- Sr2UNiO6 (space group Fm-3m): TM cell volume per atom 14 Å^3/atom
- TaCo5Al4 (space group P4/mmm): MACE-MPA-0 (machine-learned potential) cell volume per atom 12 Å^3/atom
- CuAg9 (space group P4/m, No. 83): MEAM (force field) cell volume per atom 16 Å^3/atom
- ZnSnS2 (space group Cm, No. 8): r2SCAN+D3(BJ)-ATM+SOC cell volume per atom 22 Å^3/atom
- Ga3B2P3Sb2 (space group R3m): r2SCAN cell volume per atom 20 Å^3/atom
- Pt9Pd3La2Sb2 (space group I4/mmm, No. 139): r2SCAN cell volume per atom 18 Å^3/atom
- K2Li4SbAs (space group Pmm2): HSE06 cell volume per atom 25 Å^3/atom
- hexagonal potassium bismuthide (space group P6_3/mmc, No. 194): PET-OMAD-S (machine-learned potential) cell volume per atom 44 Å^3/atom; vs measured: volume = 45.17 Å³/atom (diffraction)
- Ni2ZrGe3 (space group I4/mmm, No. 139): PBEsol cell volume per atom 15 Å^3/atom
- strontium pyrotantalate (space group C2/m, No. 12): MACE-MPA-0 (machine-learned potential) cell volume per atom 18 Å^3/atom; vs measured: Sr2Ta2O7 (Cmc21): volume = 13.84 Å³/atom (diffraction)
- SiSn (space group I213): r2SCAN cell volume per atom 25 Å^3/atom
- Zr8Ti (space group P6/mmm, No. 191): r2SCAN cell volume per atom 22 Å^3/atom
- CoMoNbTi (space group Imm2, No. 44): r2SCAN cell volume per atom 15 Å^3/atom
- HgAgCuSiS4 (space group I-4, No. 82): r2SCAN cell volume per atom 21 Å^3/atom
- Al2NiSr (space group R-3m, No. 166): MACE-MPA-0 (machine-learned potential) cell volume per atom 23 Å^3/atom
- Zr2Te (space group C2/m, No. 12): r2SCAN cell volume per atom 25 Å^3/atom
- YSc2Al2N5 (space group C2/m): PBEsol cell volume per atom 11 Å^3/atom
- ScLaI2Br2 (space group Pm, No. 6): r2SCAN+D3(BJ)-ATM cell volume per atom 34 Å^3/atom
- InMgCa (space group P4/nmm, No. 129): r2SCAN cell volume per atom 28 Å^3/atom
- Fe3Pt4Ni2 (space group C2/m): SevenNet-0 (machine-learned potential) cell volume per atom 13 Å^3/atom
- ordered Mg0.5Cd1.5Cu3Si (space group P3m1, No. 156): PBEsol cell volume per atom 14 Å^3/atom
- PdMg5 (space group P4/mmm, No. 123): r2SCAN cell volume per atom 20 Å^3/atom
- BaPt2Al2 (space group I4/mmm): SevenNet-l3i5 (machine-learned potential) cell volume per atom 22 Å^3/atom
- Pd3Ta (space group P6_3/mmc, No. 194): SevenNet-l3i5 (machine-learned potential) cell volume per atom 16 Å^3/atom; vs measured: Pd3Ta (I4/mmm): volume = 15.01 Å³/atom (diffraction)